Formula  Space group  System  Method  Remark  Result  expt.
barium monoferrite (BaFe2S4)  I4/m  -  HSE03  -  mean atomic volume 24.2 Å³ per atom  -
Ba$_{4}$N$_{2}$HI  R-3m, rhombohedral  uniaxial strain ε = +1.5% along [0001]  r²SCAN  -  softest optical mode frequency at q = 0 (negative if unstable) 23.32 1/cm; mean high-frequency relative permittivity 5.628; long-wavelength index of refraction (isotropic average) 2.372  -
stannous selenide  R-3m, rhombohedral  -  r2SCAN+rVV10+SOC  doubtful: the gap is so narrow that the bands may be crossed or inverted  calculated minimum vertical band gap 0.100 eV  SnSe (orthorhombic layered, Pnma): smallest direct gap = 1.06 eV (single crystal, 300 K, spectroscopic ellipsometry)
W$_{3}$Ta  Pm-3n, cubic  -  HSE  doubtful  average DOS within approximately ±0.2 eV of the Fermi level 0.624 states/eV per atom  -
KTlCu$_{2}$BrCl$_{3}$  P1, triclinic  -  GGA-PBEsol  -  directional harmonic mean hole mass ⟨1/m$_{h}$*⟩⁻¹ 1.746 m_e; shear modulus (VRH average) 4.69 GPa; Young's modulus E in the Hill approximation 12.52 GPa; largest normal-mode wavenumber at the simulation cell's Brillouin-zone center 386.0 1/cm; energy of mixing ΔE$_{mix}$ (reference states: KTlCu$_{2}$Cl$_{4}$ and KTlCu$_{2}$Br$_{4}$, both in space group I222) 2.291 meV/atom; Poisson's ratio (Hill) 0.334  -
Mo3Rh2Ni  P-6m2  -  WC  -  average DOS within approximately ±0.2 eV of the Fermi level 0.946 states/eV per atom  -
RbCdP  P63/mmc  on the lattice of KCdP  HSE  -  calculated minimum vertical band gap 1.178 eV  -
BaAl$_{2}$Zn$_{2}$  I4/mmm, tetragonal  -  GGA-PBEsol  without LO-TO splitting  top zone-centre optical mode 226 1/cm  -
BaTiAs2  P63/mmc  +1.2% biaxial strain in the (0001) plane  TM  -  average DOS within approximately ±0.2 eV of the Fermi level 0.282 states/eV per atom; E$_{strain}$ 1.820 meV/atom; ⟨σ$_{∥}$⟩ (tension positive) 1.034 GPa  -
LaO$_{2}$  Amm2, orthorhombic  -  r²SCAN  -  volumetric mass density 6.126 g/cm³; mean NN distance 2.084 angstrom; length of lattice vector a 4.300 angstrom; lattice parameter b 3.744 angstrom; unit-cell parameter c 11.51 angstrom; d$_{min}$(La–any atom) 2.370 angstrom  -
Sr$_{2}$ZnO$_{3}$  Imm2, orthorhombic  fixed Sr$_{2}$CdO$_{3}$ cell  PBEsol+U  -  calculated E$_{gap}$ 1.74 eV  -
MnGa  Cmcm, orthorhombic  -  PBEsol+DMFT  -  largest long-lived d-shell local moment in the paramagnetic state 3.133 Bohr magnetons; largest instantaneous d-shell magnetic moment 3.381 Bohr magnetons  -